DFT results

[r2SCAN+rVV10] AgTaWO6 [Ima2], (011) surface: surface energy = 0.75 J/m2
[r2SCAN] BaGe₄O₉ [P321], (202̄1) surface: surface energy = 1.17 J/m2
[r2SCAN] As₂O₈Sr₃ [R3̄m]: density = 4.96 g/cm³, energy above competing phases = -162 meV/atom, cohesive energy = 5.12 eV/atom
[AMSET without the carriers' screening of phonons (r2SCAN's bands fitted to HSE06's, with spin-orbit coupling)] stannite Cu₂SiTe₄Zn: share of polar phonons in the pure crystal's scattering of holes at 600 K = 91 %, ratio of the best axis's peak power factor with holes at 600 K by AMSET to the worst axis's at that doping = 1.0, conductivity with 10¹⁹ holes per cm³ at 600 K by AMSET = 125 S/cm, mobility with 10¹⁹ holes per cm³ at 600 K by AMSET = 78 cm²/(V s)
[r2SCAN] CaNi2Al [Fm-3m], (110) surface, no spin: surface energy = 0.58 J/m2
[HSEsol] Ag2HgSiTe4 [I-4]: formation energy = -0.18 eV/atom
[PBEsol] O₅Ta₂ [Pmmn], temperature: 300, grain: 20: lattice thermal conductivity in its best direction at 300 K by the Boltzmann equation in PBEsol = 16.29 W/(m K), mean lattice thermal conductivity with one isotope of each element at 300 K by the Boltzmann equation in PBEsol = 9.67 W/(m K), share of the heat-carrying phonons' scattering that is by four-phonon collisions at 300 K by the Boltzmann equation in PBEsol = 12.6 %, free path beyond which half of the heat is carried at 300 K by the Boltzmann equation in PBEsol = 11.9 nm, lattice thermal conductivity along a at 300 K by the Boltzmann equation in PBEsol = 8.44 W/(m K), lattice thermal conductivity along b at 300 K by the Boltzmann equation in PBEsol = 4.25 W/(m K) [experiment: O5Ta2 (phase not stated): thermal conductivity = 0.2 W/(m K) (thin film coating, photothermal displacement)]
[r2SCAN] La2SeS2 [P-3m1]: static dielectric constant = 16.8
[r2SCAN] C₃Ta₂V₂ [C2/m], (001) surface: work function = 3.77 eV
[r2SCAN] CdMg₂Se₂Te [Cmc2₁], (110) surface: surface energy = 0.37 J/m2
[r2SCAN] Ge₃Ni₅ [C2/c]: width of the hyperbolic range of photon energy = 0.00 eV, chroma C* = 10, lightness L* = 75, redness a* = 2, yellowness b* = 10, least plasma energy over polarisations = 3.22 eV
[r2SCAN+rVV10] GaGeNSr₂ [P2₁/m]: formation energy = -0.84 eV/atom
[G0W0 with the Bethe-Salpeter equation (from r2SCAN)] ScInN2 [Pmc21]: energy of the lowest direct exciton by G0W0 and the Bethe-Salpeter equation = 3.01 eV, calculated binding energy of the exciton that the optical gap counts = 0.17 eV
[r2SCAN+rVV10] InSe [I4/mmm]: transmittance of daylight through a film 10 nm thick = 21 %, plasmonic quality −ε1/ε2 at 633 nm = 0.00, reflectance at 633 nm = 46 %, contrast of the reflectance between polarisations at 633 nm = 9 points
[PBE0] SmScO3 [Pnma]: static dielectric constant = 23.4 [experiment: static permittivity = 24 (capacitance at room temperature)]
[HSE06] BaSb2O6 [P-31m] (remark: without LO-TO splitting): highest zone-center phonon = 681 cm-1